DFT results

| Compound | Symmetry | Case | Functional | Remark | Result | expt. |
|---|---|---|---|---|---|---|
| W3MoS2Se6 | No. 156 | iodine incorporated on the sulfur sublattice (next to 3 Mo), 1 out of 6 | PBE+D3(BJ) | - | lattice parameter a 3.256 angstrom; length of lattice vector c 25.52 angstrom; average distance from the dopant site to its 3 nearest neighbors 2.762 angstrom; lattice volume change on a per-atom basis 1.667 % | - |
| C11b Hf2Cu | - | (001) face, t_film = 16.8 Å | DFT-PBEsol | - | N(E) within ~0.2 eV of E_F 1.412 states/eV per atom | - |
| C15 ZrZn2 | No. 227 | indium incorporated on the zinc sublattice, 1 out of 16 | DFT (r2SCAN) | - | lattice parameter a 7.396 angstrom; average distance from the dopant site to its 6 nearest neighbors 2.701 angstrom; lattice volume change on a per-atom basis 2.212 % | - |
| CuPt-type InGaAs2 | - | (11-20) face, t_film = 6.3 Å | HSEsol | - | computed band gap 0.94 eV | bulk Ga0.5In0.5As (alloy, F-43m): band gap = 0.81 eV |
| Cd4Se3S | No. 215 | chlorine incorporated on the sulfur sublattice, 1 out of 4 | DFT-PBE | - | lattice parameter a 6.180 angstrom; average distance from the dopant site to its 4 nearest neighbors 2.878 angstrom; lattice volume change on a per-atom basis 2.177 % | - |
| GeSi5 | No. 44 | (100) face, 5.8-Å-thick slab passivated with hydrogen | HSE06@PBE | - | computed band gap 2.19 eV | - |
| calcium hydride fluoride (CaHF) | No. 216 | (110) face, t_film = 7.6 Å | PBE+D3(BJ) | - | surface energy per unit area 0.76 J/m² | - |
| AuNiPdSn | No. 156 | (11-20) face, t_film = 8.0 Å | DFT-PBE | doubtful: it includes the strain energy of another functional's geometry | surface energy per unit area 0.90 J/m² | - |
| WMoS4 | Pmmn | - | DFT (r2SCAN) | - | computed direct band gap 1.581 eV | WMoS4 (alloy, P63/mmc): smallest direct gap = 1.92 eV (80 K, reflectance) |
| AgCuZn3 | No. 156 | (11-20) face, t_film = 6.4 Å | DFT-PBE | doubtful | N(E) within ~0.2 eV of E_F 0.477 states/eV per atom | - |
| Ga5P3As2 | No. 8 | - | DFT-PBE | - | cell volume per atom 22.0 Å³ per atom | - |
| Li3Mg2 | C2/m | (110) surface, 9.1 Å film | DFT-PBE | - | average distance from each atom to its closest neighbor 2.916 angstrom; distance between the top and bottom atomic planes of the slab 7.956 angstrom; smallest interatomic separation 2.889 angstrom | - |
| In4Sb3As | P-43m | - | DFT-PBE | - | lattice parameter a 6.526 angstrom | - |
| Ni3Fe | No. 139 | (100) face, t_film = 5.3 Å | EAM (force field) | - | surface energy per unit area 1.82 J/m² | - |
| CdSiCl6 | R3 | sheet, 2 layers | rev-vdW-DF2 | - | cleavage energy 0.20 J/m² | - |
| Co3Cu | No. 221 | (111) face, t_film = 8.2 Å | DFT-PBE | - | surface energy per unit area 1.81 J/m² | - |
| CuNi3Al4 | No. 229 | - | MACE-MPA-0 (machine-learned potential) | - | compression modulus 163 GPa | - |
| SRO (SrRuO3) | No. 140 | - | SCAN | - | cell volume per atom 12.1 Å³ per atom | SrRuO3 (Pnma): volume = 12.08 Å³/atom (diffraction) |
| NiAs-type palladium antimonide | - | platinum incorporated on the palladium sublattice, 1 out of 16 | DFT (LDA) | - | N(E) within ~0.4 eV of E_F 0.472 states/eV per atom | - |
| InScNP | No. 160 | (11-20) face, t_film = 7.5 Å | hybrid DFT (HSE06) | - | computed direct band gap 2.024 eV | - |
| Ti3Hf2C2N3 | R3m | - | r2SCAN+SOC | doubtful: it includes the strain energy of another functional's geometry | E_form -1.59 eV/atom | - |
| AuAlGa | No. 216 | - | MACE-MPA-0 (machine-learned potential) | - | cell volume per atom 19.0 Å³ per atom | - |
| Al2PAs | No. 156 | (11-20) face, t_film = 6.0 Å | DFT-PBEsol | - | CBM depth below vacuum 4.53 eV | - |
| ScInN2 | R-3m | (11-20) surface, 9.9 Å film | DFT-PBE | - | computed direct band gap 0.410 eV | - |
| TiCd | P4/nmm | - | DFT-PBE | - | N(E) within ~0.2 eV of E_F 0.651 states/eV per atom; Fermi velocity averaged over the Fermi surface 3.326 10⁵ m/s | - |
| TiCoSi | No. 157 | neutral titanium vacancy, 27-atom supercell, referenced to the pure elements | DFT (r2SCAN) | - | E_form 3.27 eV | - |
| In4AlGa3S4Se4 | Pm | - | PBE+rVV10L | doubtful: it includes the strain energy of another functional's geometry | InGaSSe–InAlSSe mixing energy (Pm endmembers as reference) -4.835 meV/atom | - |
| δ-TiH2 | Fm-3m | Pb substituting for Ti, 1 in 8 | DFT (r2SCAN) | - | substitution energy 4.93 eV | - |
| YInZn2Si2N6 | No. 1 | - | revPBE | - | effective mass of electrons 0.26 m₀ | - |
| YScInN3 | Imm2 | (010) surface, 7.0 Å film | DFT-PBEsol | - | surface energy per unit area 1.07 J/m² | - |
| AlSb | F-43m | (110) surface, 10.9 Å film | DFT-PBEsol | - | surface energy per unit area 0.64 J/m² | - |
| Ag6InSn | No. 123 | neutral indium vacancy, 32-atom supercell, referenced to the pure elements | r2SCAN+D3(BJ) | doubtful: it includes the strain energy of another functional's geometry | E_form 1.16 eV | - |